DFT results

Task: estimate the revPBE result for TiTa (space group Cmmm).
Answer: volume 18.0 Å3/atom

Task: estimate the DFT (r2SCAN) result for Ga₂NP (space group P3m1, #156) (+1.2% uniaxial strain along [0001]).
Answer: volume 15.7 Å3/atom

Q: What does MACE-MPA-0 (machine-learned potential) give for AuCuSn₈ (space group C222, #21) (+1% uniaxial strain along [100])?
A: The volume is 25.5 Å3/atom.

Task: estimate the DFT (PBE) result for BiSeCl (space group Pnma, #62) (at 1.5 GPa).
Answer: volume 30.8 Å3/atom

In experiments on unstrained ZrGeO4 (I41/a), the volume is 10.41 Å³/atom (diffraction).
Task: estimate the PET-OMAD-S (machine-learned potential) result for ZrGeO₄ (space group Cmmm, #65) (+2% uniaxial strain along [100]).
Answer: volume 11.2 Å3/atom

Q: What does DFT (PBE) give for CdCuO₂ (space group R3m, #160) (+0.5% uniaxial strain along [0001])?
A: The volume is 14.2 Å3/atom.

Measurements on unstrained CdCl2 (R-3m) find a volume of 24.94 Å³/atom (diffraction).
Task: estimate the PBE+D3(BJ) result for CdCl2 (space group R-3m) (+2% biaxial strain in the (0001) plane).
Answer: volume 25.6 Å3/atom

Q: What does EAM (force field) give for Co₂Ni₃CuAl₆ (space group Cm, #8)?
A: The volume is 13.3 Å3/atom.

Q: What does DFT (PBE) give for La6CoNi6Al16 (space group Fm-3m)?
A: The volume is 17.8 Å3/atom.

Task: estimate the PBE+U result for Ni2BiAsO6 (space group Cmcm).
Answer: volume 13.3 Å3/atom

Task: estimate the PET-OMAD-S+D3(BJ) (machine-learned potential) result for TeSe₅ (space group C2, #5) (remark: doubtful: it relaxed to a cell whose proportions differ from the given one's by over 8%).
Answer: volume 23.6 Å3/atom

Q: What does DFT (PBE) give for BaGeO₃ (space group R32, #155) (remark: doubtful)?
A: The volume is 14.6 Å3/atom.